First-principles data

At the r²SCAN level, AlB2-type zirconium boride (under biaxial strain of -1.6% in the (11-20) plane) shows a N(E) within ~0.2 eV of E_F of 0.097 states/eV per atom, an isotropically averaged Drude plasma energy of 4.588 eV, a directionally averaged resistivity–mean free path product of 22.80 10⁻¹⁶ Ω m², an E(ε) − E(0) of 10.25 meV/atom and a ⟨σ_∥⟩ (tension positive) of -10.33 GPa.
At the GW (G₀W₀@PBE) level, zinc-blende AlP [F-43m] (+2% uniaxial strain along [111]) shows a calculated direct band gap of 3.902 eV. Experiment gives unstrained AlP (F-43m) a smallest direct gap of 3.62 eV.
At the PET-OMAD-S (machine-learned potential) level, InGa2AlP4 [I-42m] shows a Voigt–Reuss–Hill shear modulus of 38.28 GPa, a VRH Young's modulus of 98.28 GPa, an elastic stiffness c11 of 108.2 GPa, an elastic stiffness c12 of 58.78 GPa, an elastic stiffness c13 of 58.95 GPa and an elastic stiffness c33 of 111.8 GPa.
According to GGA-PBEsol, Mg3STe2 [I-4m2] (remark: doubtful) has a directionally averaged hole effective mass (harmonic mean) of 0.458 m0.
According to GGA-PBE, merenskyite (palladium ditelluride) (under biaxial strain of +1.2% in the (0001) plane) (remark: without LO-TO splitting) has a highest phonon wavenumber at q = 0 (without LO–TO splitting) of 173 1/cm.
At the LDA level, RhCuAl2 [P4/mmm] shows a N(E) within ~0.2 eV of E_F of 0.294 states/eV per atom and an average electron speed at the Fermi level of 7.160 10⁵ m/s.
At the MACE-MPA-0 (machine-learned potential) level, WVC2 [P-3m1] shows a volume per atom of 10.0 Å^3/atom.
According to PET-OMAD-S (machine-learned potential), potassium hydride [Fm-3m] has a volume per atom of 22.0 Å^3/atom. In experiments on it, the volume is 23.15 Å³/atom (diffraction).
According to vdW-DF-C09, NaPCO [R3m] has a calculated electronic band gap of 2.18 eV.
According to GGA-PBEsol, fluorite-type PtAl2 [Fm-3m] has a N(E) within ~0.2 eV of E_F of 0.392 states/eV per atom, an average electron speed at the Fermi level of 9.924 10⁵ m/s, an isotropically averaged Drude plasma energy of 7.970 eV and a directionally averaged resistivity–mean free path product of 8.219 10⁻¹⁶ Ω m².
At the GGA-PBE level, RuIr [R-3m] shows a calculated electronic band gap of 0.00 eV.
According to CHGNet 0.3.0 (machine-learned potential), rock-salt strontium monosulfide [Fm-3m] (pressurized to 6 GPa) has a volume per atom of 24.9 Å^3/atom. Experiment gives SrS (Fm-3m) at ambient pressure a volume of 27.26 Å³/atom (diffraction).
At the GGA-PBE level, β1-trinickel silicide (pressurized to 3 GPa) (remark: doubtful) shows a N(E) within ~0.2 eV of E_F of 0.455 states/eV per atom.
According to LDA, TiWRuAg [P4mm] (remark: doubtful: it includes the strain energy of another functional's geometry) has an E_form of 0.05 eV per atom.
At the PBE+rVV10L level, A15 Ta3Si shows a volume per atom of 16.7 Å^3/atom.
According to r²SCAN, RbO3Cl [R3m] has a Voigt–Reuss–Hill shear modulus of 12.32 GPa, a VRH Young's modulus of 31.05 GPa, an elastic stiffness c11 of 44.10 GPa, an elastic stiffness c12 of 14.50 GPa and an elastic stiffness c13 of 15.18 GPa.